Computed values

orthorhombic K2HfSeS2 (space group Cmcm, no. 63); r2SCAN+rVV10; theoretical minimum vertical band gap in the presence of SOC 1.85 eV
orthorhombic NaPtRhO4 (space group Imma, no. 74); r²SCAN; theoretical minimum vertical band gap in the presence of SOC 1.52 eV
orthorhombic SrAu2SiSe4 (space group I222, no. 23); r2SCAN+rVV10; theoretical minimum vertical band gap in the presence of SOC 1.29 eV
monoclinic NaSbO2 (space group C2/c, no. 15); r²SCAN; theoretical minimum vertical band gap in the presence of SOC 1.83 eV
rhombohedral BiCuP2Se6 (space group R-3, no. 148); r2SCAN+rVV10; theoretical minimum vertical band gap in the presence of SOC 1.09 eV; vs experiment: BiCuP2Se6 (P-31c): band gap 1.2 eV (powder, 295 K, diffuse reflectance)
tetragonal Li2U3V2O15 (space group I41/amd, no. 141); r²SCAN; theoretical minimum vertical band gap in the presence of SOC 2.36 eV
orthorhombic Tl2CuI3 (space group Pnnm, no. 58); r2SCAN+rVV10; theoretical minimum vertical band gap in the presence of SOC 1.48 eV
Nb3PoCl7 (space group P63mc); r2SCAN+rVV10; theoretical minimum vertical band gap in the presence of SOC 0.77 eV
rhombohedral Ti3W(PO4)6 (space group R3, no. 146); r²SCAN; theoretical minimum vertical band gap in the presence of SOC 2.81 eV
monoclinic K3NaHf2S6 (space group C2/m, no. 12); r²SCAN; theoretical minimum vertical band gap in the presence of SOC 2.79 eV
triclinic C15H16INO (space group P-1, no. 2); r2SCAN+rVV10; theoretical minimum vertical band gap in the presence of SOC 1.70 eV
rhombohedral AgHg2I (space group R3m, no. 160); r2SCAN+rVV10; theoretical minimum vertical band gap in the presence of SOC 0.51 eV